## Co2BiAsO6 [No. 63]
PBE+U results
largest atomic spin magnetic moment: 2.720 Bohr magnetons

## ordered ZnS0.5Se0.5 [No. 156], under biaxial strain of -3.6% in the (0001) plane
r2SCAN results
m_h* (harmonic average over directions): 0.370 m0
strain energy: 27.30 meV per atom
mean biaxial stress (tension positive): -5.925 GPa

## tetragonal LiH2N, under biaxial strain of -3% in the (110) plane
PBEsol results
average volume per atom: 7.4 A^3/atom
measured: unstrained LiH2N (I-4): volume = 8.15 Å³/atom (diffraction)

## SnSi5C6 [No. 156]
GFN1-xTB (tight binding) results
m_h* (harmonic average over directions): 1.214 m0
G_VRH: 124.3 GPa
modulus of elasticity (Hill average): 309.1 GPa
second-order elastic constant C11: 397.1 GPa
second-order elastic constant C12: 127.8 GPa

## antiperovskite Ca3PbO [No. 221], +2% strain applied along the [110] axis
r2SCAN results
lowest optical phonon frequency at Γ (imaginary shown as negative): 89.76 cm⁻¹

## CoNi2Si6 [No. 139], at a pressure of 6 GPa
PBEsol results
lattice constant a: 3.744 Å
unit cell dimension c: 15.83 Å
ρ_calc: 5.161 g cm⁻³
⟨d_NN⟩: 2.278 Å
shortest Co–neighbor distance in the first coordination shell: 2.275 Å
longest center-to-vertex distance in the Co coordination polyhedron: 2.275 Å

## Bi2RuFeO6 [P4/mmm], at 8 GPa
vdW-DF-C09 results
net spin moment: 0.45 μ_B/atom

## PbSnI4, sheet
SCAN results
EA: 3.96 eV

## ordered Ba0.5Sr0.5RuO3 [No. 225], at a pressure of 7.5 GPa
PBE results
DOS near E_F (about ±0.2 eV): 0.500 states/eV per atom
spin polarization P close to the Fermi level: 1.91 %
largest atomic spin magnetic moment: 0.880 Bohr magnetons

## TaWCo6 [No. 187]
MS2 results
remark: doubtful: it includes the strain energy of another functional's geometry
ΔE_f: -0.16 eV/atom

## Nb4MnC2S4 [No. 10], +1% strain applied along the [100] axis
PBEsol results
net spin moment: 0.15 μ_B/atom

## ordered HgSe0.8Te0.2 [No. 44]
optB88-vdW results
ΔE_f: -0.12 eV/atom

## D022 NbAl3, at a pressure of 6 GPa
LDA results
calculated energy gap: 0.00 eV
measured: NbAl3 (phase not stated) at ambient pressure: band gap = 0 eV (metallic, no gap)

## In3Ga3AlSb7 [R3m]
r²SCAN+D3(BJ) results
remark: doubtful: it includes the strain energy of another functional's geometry
ΔE_f: -0.18 eV/atom

## Nb2Re2Se7Te [Pm], -3% biaxial strain in the (001) plane
optB88-vdW results
DOS near E_F (about ±0.4 eV): 0.515 states/eV per atom

## CuTlO2 [No. 166]
PET-MAD-S 1.6 (machine-learned potential) results
average volume per atom: 15.3 A^3/atom

## PrCr12C6 [No. 166]
PBE results
ΔE_f: -0.02 eV/atom

## nickeline (NiAs) [No. 194], under biaxial strain of -3% in the (0001) plane
PBE results
lowest optical phonon frequency at Γ (imaginary shown as negative): 147.0 cm⁻¹

## ordered K0.5Na0.5NbO3 [No. 160]
PBEsol results
remark: doubtful
CBM effective mass: 0.81 m0

## Sn2GeMgO4, atomically thin sheet, uniaxial strain of -0.8% parallel to the shortest primitive vector
HSE06@PBE results
remark: doubtful
EA: 1.94 eV

## GeSb2O6 [No. 162]
LDA results
bulk modulus B_0: 114 GPa

## α-quartz SiO2 [P3221], at 6 GPa
r2SCAN results
calculated energy gap: 7.05 eV
measured: SiO2 (quartz, P3121) at ambient pressure: band gap = 9.0 eV (approximate)

## ordered Cd0.5Zn0.5O [No. 156]
PBEsol results
ρ_calc: 6.306 g cm⁻³
⟨d_NN⟩: 2.027 Å
lattice constant a: 3.372 Å
unit cell dimension c: 16.83 Å
mean distance between the cadmium site and the 4 closest atoms: 2.160 Å

## ordered Sn0.25Si0.75O2 [No. 47], under biaxial strain of +2% in the (001) plane, other dimensions fixed
rigid-ion Morse (force field) results
strain energy: 16.35 meV per atom
mean biaxial stress (tension positive): 13.52 GPa

## WS2, sheet, +1% uniaxial strain along a shortest lattice vector
r2SCAN results
remark: without LO-TO splitting
highest phonon wavenumber at q = 0 (without LO–TO splitting): 434 cm⁻¹

## Si2CGe [No. 31], under biaxial strain of +0.75% in the (001) plane
TPSS results
average volume per atom: 15.1 A^3/atom

## nevskite (BiSe), under biaxial strain of +1.5% in the (0001) plane
PBE results
calculated energy gap: 0.00 eV

## Mg10TlIn [No. 5]
revTPSS results
remark: doubtful: it includes the strain energy of another functional's geometry
ΔE_f: -0.04 eV/atom

## Zr2CrN3 [No. 187], at a pressure of 4 GPa
LDA results
lattice constant a: 2.927 Å
unit cell dimension c: 8.341 Å
ρ_calc: 7.416 g cm⁻³
⟨d_NN⟩: 2.148 Å
mean distance between the zirconium site and the 6 closest atoms: 2.257 Å

## GaAlSe3 [No. 8]
MACE-MPA-0 (machine-learned potential) results
G_VRH: 15.95 GPa
modulus of elasticity (Hill average): 41.91 GPa
ν_H: 0.313
longitudinal sound velocity v_l (polycrystalline): 3.509 km s⁻¹
transverse wave speed c_T in a polycrystalline solid: 1.830 km s⁻¹
Θ_D (elastic): 213.6 K

## EuSrSeTe [No. 160], -1.5% strain applied along the [0001] axis
PBE results
remark: doubtful
DOS near E_F (about ±0.2 eV): 0.459 states/eV per atom
spin polarization P close to the Fermi level: 84.94 %

## CuInW2O8 [No. 3]
HSE06 results
calculated energy gap: 1.47 eV